Computed values

According to HSE06, orthorhombic HgSnS (Cmcm) (remark: doubtful: it includes the strain energy of another functional's geometry) has an E_form of -0.21 eV/atom.
According to PET-MAD-S 1.6 (machine-learned potential), tetragonal MgZn4S3Se2 (I-4m2) (remark: without LO-TO splitting) has an ω_max(Γ) of 362 cm-1.
According to SCAN, trigonal ordered Ga0.75In0.25As (P3m1) (remark: doubtful: it includes the strain energy of another functional's geometry) has an E_form of -0.33 eV/atom.
At the optB88-vdW level, monoclinic C6H4BrNO3 (P21/c) (pressurized to 2 GPa) shows an electron band mass of 1.96 mₑ.
According to SG4, TiTa2C (Cmmm) has a computed E_gap of 0.00 eV.
According to PET-OMat-S (machine-learned potential), orthorhombic Ti2Pd2GeSi (Pmc21) has a cell volume per atom of 15.4 Å³/atom.
At the GW (G₀W₀@HSE06) level, monoclinic B6P5As (Cm) shows a computed E_gap of 2.05 eV.
According to r2SCAN, trigonal Fe5Ge (P-3m1) has a net magnetic moment μ of 2.04 μB/atom.
At the HSE06 level, Lu2Pd3ZnSi4 (P-4m2) (remark: without LO-TO splitting) shows an ω_max(Γ) of 379 cm-1.
At the LDA level, orthorhombic AgNCO (Cmcm) shows a compression modulus of 37 GPa.
According to WC, hexagonal W3GaC2 (P63/mmc) has a DOS within ~0.4 eV of E_F of 0.609 states/eV per atom.
According to PET-MAD-S 1.6 (machine-learned potential), tetragonal Ti3MoAl2 (P4/mmm) (pressurized to 4 GPa) has a cell volume per atom of 15.6 Å³/atom.
According to LDA, triclinic C4Cl4S3 (P-1) (pressurized to 1 GPa) has a cell volume per atom of 17.6 Å³/atom. Experimentally, C4Cl4S3 (P-1) at ambient pressure has a volume of 21.18 Å³/atom (180 K, diffraction).
According to PBEsol, MnCu5P (P4/mmm) has an E_form of 0.10 eV/atom.
According to r2SCAN, cubic Laves phase NbCo2 (-3% uniaxial deformation along [001]) (remark: doubtful: the average over energy may be far from the value at the Fermi level itself, and can even change the other way) has a DOS within ~0.2 eV of E_F of 1.459 states/eV per atom.
According to PET-MAD-S 1.6 (machine-learned potential), hexagonal La3RhIn3Sn2 (P-62m) has a minimum optical phonon frequency ω_min at the Γ point (imaginary modes negative) of 56.02 cm-1.